Computed values

AlBe2Ti2 in Cmmm, #65
functional: r2SCAN meta-GGA
net magnetization: 0.00 μB per atom

K4LiTlO4 in I222
functional: r2SCAN meta-GGA
ρ_calc: 4.00 g/cm³
formation energy with respect to competing phases: 33 meV per atom
cohesive energy of the solid: 3.17 eV per atom

LiFeS2 in Cm
functional: r2SCAN meta-GGA
mean atomic volume: 19.8 Å3/atom

Ac2MnNiO6 in R-3, #148
functional: PBE+U
computed band gap: 1.23 eV

ZnIn2Se4 in I-4
functional: r2SCAN meta-GGA
mean atomic volume: 27.5 Å3/atom
expt.: volume 26.60 Å³/atom (diffraction)

Ba2O3Pd in Immm, #71
functional: DFT (PBE)
net magnetization: 0.00 μB per atom

Bi2Sb2Se3Sn2Te2 in R-3m, #166
functional: DFT (PBE)
ρ_calc: 6.69 g/cm³
formation energy with respect to competing phases: 9 meV per atom
cohesive energy of the solid: 2.97 eV per atom
DOS(E_F): 0.038 per eV per atom

Br3CaK in Cmcm, #63
functional: HSE06 hybrid DFT
computed smallest direct band-gap energy E_g,dir: 5.79 eV

theta-Al2O3
functional: r2SCAN meta-GGA
formation energy: -3.29 eV per atom
expt.: Al2O3 (rhombohedral, R-3c): formation enthalpy -1675.7 kJ/mol (298 K)

trirutile F6FeLiMg in P4_2nm, #102
functional: r2SCAN+U
remark: the magnetic order is undecided
highest magnetic moment on any atom: 4.11 μ_B
μ_0M_s: 0.60 T
ferromagnetic stabilization energy relative to the lowest competing magnetic order: 0.0 meV per magnetic atom

Li6RhSm in P4mm, #99
functional: DFT (PBEsol)
energy to promote an f electron to empty band states (Hubbard-I limit): 5.1 eV

F13NaSb4 in P1, #1, gap: HSE06, wavelength: 589, thickness: 500
functional: an independent-particle absorption spectrum (r2SCAN+D3, shifted to HSE06's gap)
computed offset of the absorption edge above E_g: 0.31 eV
spread in the absorption edge across light polarizations: 0.02 eV
abs. coeff. (589 nm): 0.00 per μm
maximum theoretical power conversion efficiency (PCE) of a solar absorber layer 500 nm thick: 0.0 %
optical constant n at 589 nm: 1.67
birefringence at a wavelength of 589 nm: 0.075